Crystal	Symmetry	System	Method	Result	experiment
monoclinic Ru$_{2}$GaP(1 0 0) surface	P2$_{1}$	14.1 Å thin film	r²SCAN	surface energy per unit area 2.1 J/m2	-
bcc Fe	Im-3m	(001) surface, 17.0 Å film	GGA-PBE	mean nearest-neighbour distance 2.457 Å; separation of the film's two opposite outermost atomic planes 15.69 Å; minimum nearest-neighbour distance 2.448 Å	-
orthorhombic IrNiGeSi(0 1 0) surface	Pmc2$_{1}$	11.8 Å thin film	r²SCAN	computed bandgap 0.0 eV	-
rhombohedral GaAlSb$_{2}$(11$\bar{2}$0) surface	R3m	8.8 Å thin film	DFT-LDA	CBM depth below vacuum 4.2 eV	-
MoP	P63/mmc	(11-20) surface, 4.8 Å film	GGA-PBEsol	mean nearest-neighbour distance 2.360 Å; separation of the film's two opposite outermost atomic planes 3.398 Å; minimum nearest-neighbour distance 2.293 Å	-
orthorhombic YSc$_{2}$N$_{3}$	Immm	C-on-N substitution (CN) (site 2 of 2), 6.67% C substitution	GGA-PBEsol	lattice constant a 3.259 Å; b-axis lattice constant 4.621 Å; unit-cell parameter c 9.806 Å; average distance from the dopant site to its 6 nearest neighbors 2.340 Å; ΔV/V (per-atom volumes) 0.694 %	-
anti-Th3P4-type La$_{4}$Sb$_{3}$	-	Pb-on-Sb substitution (PbSb), 16.7% Pb substitution	GGA-PBEsol	lattice constant a 9.598 Å; average distance from the dopant site to its 8 nearest neighbors 3.354 Å; ΔV/V (per-atom volumes) 0.963 %	-
monoclinic Pt$_{3}$IrSi$_{4}$	Cm	-	PET-OMat-S (machine-learned potential)	E$_{form}$ -0.7 eV/atom	-
tetragonal Pb$_{3}$Ti$_{2}$SnO$_{9}$	P4mm	neutral H in an interstitial position (H$_\text{i}$), 30 atoms per supercell	revTPSS	computed maximum gap around the Fermi energy 0.205 eV; computed energy of the lowest unoccupied state relative to the highest occupied state 0.000 eV	-
rhombohedral ScZnInO$_{4}$	R3m	-	GGA-PBEsol	elastic stiffness constant C$_{13}$ 95.67 GPa; elastic stiffness constant C$_{33}$ 227.2 GPa; elastic stiffness constant C$_{44}$ 50.61 GPa	-
Pt4NiSi5	P3m1	Pd substituting for Pt (site 2 of 4), 1 in 12	GGA-PBE	lattice constant a 3.781 Å; unit-cell parameter c 12.92 Å; average distance from the dopant site to its 8 nearest neighbors 2.586 Å; ΔV/V (per-atom volumes) -0.073 %	-
HfThSi2O8	I-4m2	P substituting for O (site 1 of 2), 1 in 24	r2SCAN+D3(BJ)	total spin magnetic moment of the cell 1 Bohr magnetons; largest single-site spin moment (m$_{max}$) 0.280 Bohr magnetons	-
monoclinic Be$_{2}$CdZnSe$_{4}$	Cm	-	PBE+D3(BJ)	mean atomic volume 21 Å³/atom	-
1T-SnSe2	P-3m1	sheet, 1 layer	r²SCAN	conduction-band effective mass 0.33 m_e	-
monoclinic GaAlS$_{3}$(0 0 1) surface	C2/m	20.6 Å thin film	HSE06@PBE	ionization energy 7.2 eV	-
ZrGa3	I4/mmm	(100) surface, 7.8 Å film	WC	density of electronic states g(E) within roughly 0.2 eV on either side of the Fermi level 0.680 states/eV per atom	-
tetragonal RhCuAl$_{4}$	I422	Ni-on-Rh substitution (NiRh), 1 of 4 replaced	PET-OMat-S (machine-learned potential)	substitution energy 0.9 eV	-
rhombohedral Al$_{5}$P$_{4}$As(11$\bar{2}$0) surface	R3m	5.9 Å thin film	GGA-PBE	CBM depth below vacuum 5.1 eV	-
monoclinic HfO2	P21/c	(010) surface, 7.8 Å film	GGA-PBE	CBM depth below vacuum 1.9 eV	HfO2 (phase not stated): electron affinity = 2.7 eV
rhombohedral CoPd(10$\bar{1}$0) surface	R$\bar{3}$m	5.3 Å thin film	GGA-PBEsol	density of electronic states g(E) within roughly 0.2 eV on either side of the Fermi level 1.174 states/eV per atom; spin polarization near E$_{F}$ -70.86 %; largest single-site spin moment (m$_{max}$) 2.052 Bohr magnetons	-
trigonal InGaSe$_{2}$	P3m1	2D form, 1-layer slab	HSE	computed bandgap 2.5 eV	-
tetragonal CuAuSn(0 0 1) surface	I4/mmm	6.4 Å thin film	GGA-PBE	surface energy per unit area 0.6 J/m2	-
rhombohedral LiSbSn$_{2}$O$_{6}$	R3	-	GGA-PBE	computed maximum gap around the Fermi energy 1.443 eV; computed energy of the lowest unoccupied state relative to the highest occupied state 1.443 eV	-
rhombohedral MgSiO$_{3}$ (magnesium metasilicate)	R32	-	rigid-ion Morse (force field)	mean atomic volume 9 Å³/atom	MgSiO3 (Pbca): volume = 10.43 Å³/atom (diffraction)